Calculated properties

Formula, Space group, Case, Theory, Mean atomic volume [Å3/atom], measured
TaTiC₂, "I4₁/amd, #141", -, r²SCAN, 10.6, -
SnAg₃Ge₃SiP₆, "Cm, #8", -, r2SCAN+rVV10, 19.8, -
Sb₂O₃F₃, "R32, #155", -, r2SCAN+rVV10, 14.0, -
rock-salt SnAs, Fm-3m, -, r2SCAN+rVV10, 23.4, -
Al₂InMg₆Bi₃Te₆, "P31m, #157", -, r2SCAN+rVV10, 33.5, -
Cu₂BaK₄O₄, "P4₁2₁2, #92", spin-paired calculation, r2SCAN+U, 21.4, -
Zr2Ge, I4/mmm, -, PBEsol, 19.4, -
HfGe₂N₄, "R3̄m, #166", -, HSE06+D3, 11.5, -
B₂P₂O₇F₂, "P3̄, #147", -, r²SCAN, 11.0, -
SnYSe₃, "Imm2, #44", -, r²SCAN, 28.9, -
Al2SeO6, P42/mnm, -, r²SCAN, 8.9, -
VHfSi, "P4/nmm, #129", -, r²SCAN, 15.8, -
Sc2WO6, P42/mnm, -, r²SCAN, 11.7, -
V₄BaO₉, "P4/n, #85", -, r2SCAN+U, 14.7, "V4BaO9 (P2/c): volume = 11.73 Å³/atom (250 K, diffraction)"
Zn₂LaPN₄, "I4̄2m, #121", -, r²SCAN, 11.9, -
MoAlO₃, "P6₃/mmc, #194", -, r2SCAN+U, 10.5, -
AuRa₂As, "Fm3̄m, #225", -, r2SCAN+rVV10, 33.5, -
Mg₂Ga₂C₅N₁₀, "C2/m, #12", -, r2SCANh, 11.1, -
In₂Ca₄O, "I4₁/amd, #141", -, r²SCAN, 23.9, -
Sr₃GeO, "Pnma, #62", -, r2SCAN+rVV10, 25.4, volume = 25.73 Å³/atom (diffraction)
Sc2Ti3N4, Immm, -, r²SCAN, 11.3, -
Hf₅Sc₂O₁₃, "R3, #146", -, r²SCAN, 11.3, -
MoCrN₄, "P6̄m2, #187", -, r²SCAN, 8.7, -
CdZnGeSe4, I-4, -, r²SCAN, 26.6, -